Calculated properties

When monoclinic Cd4S3Te (space group Pm, #6) is calculated with r²SCAN (remark: doubtful), the orientationally averaged electronic relative permittivity εr,∞ is 6.022 and the long-wavelength index of refraction (isotropic average) is 2.454. When unstrained Fe3Al (bcc, CsCl superlattice) is measured, the ordered moment is 2.14 μB (for Fe, Fe II site). When tetragonal Fe3Al (space group I4/mmm, #139) ((001)-plane biaxial strain: -3%) is calculated with vdW-DF-cx, the DOS near EF (about ±0.2 eV) is 0.964 states/eV per atom, the spin polarization near EF is -43.84 % and the maximum spin magnetic moment on a single atom is 2.297 μB. We ran PBEsol on trigonal Ta2WMoN4 (space group P3m1, #156) (external pressure of 2 GPa) and found that its average volume per atom is 10.2 A^3/atom. When hexagonal LaZnGa (space group P6_3/mmc, #194) is calculated with HISS, the calculated band-gap energy is 0.00 eV. We ran CAM-B3LYP on orthorhombic Au2ZnGeS4 (space group Pmn2_1, #31) and found that its calculated band-gap energy is 4.69 eV. In experiments on unstrained CaSc2O4 (Pnma), the volume is 12.20 Å³/atom (diffraction). When orthorhombic CaSc2O4 (space group Pnma, #62) (ε_[010] = +4.5%, uniaxial) is calculated with PBEsol, the average volume per atom is 11.8 A^3/atom. When InCuTiCl6 (space group P312) (+0.75% biaxial strain in the (0001) plane) is calculated with HSE06, the unit-cell parameter a is 6.499 Å, the c is 6.802 Å, the mass density is 2.930 g/cm^3, the avg. NN distance rNN is 2.464 Å, the distance from copper to the closest atom in its first coordination shell is 2.558 Å and the largest Cu–ligand distance in the first coordination shell is 2.558 Å. In experiments on C16H4Cl4N4 (P-1), the volume is 12.89 Å³/atom (296 K, diffraction). When triclinic C16H4Cl4N4 (space group P-1, #2) is calculated with HSE06+D3, the average volume per atom is 13.2 A^3/atom. We ran HISS on Nb3Pd (space group Pm-3n) and found that its average volume per atom is 17.1 A^3/atom. We ran HSE06 on rhombohedral Nb2CoNiSi2 (space group R-3m, #166) and found that its calculated band-gap energy is 0.00 eV. When rhombohedral PtCo3Ni (space group R3m, #160) (+1.5% [010] uniaxial strain, lateral dimensions fixed) is calculated with HSEsol, the magnetization M is 1.43 μB/atom. When B5AlP5As (space group P3m1) (+3% uniaxial strain along [11-20]) is calculated with vdW-DF-cx, the DOS near EF (about ±0.4 eV) is 0.058 states/eV per atom.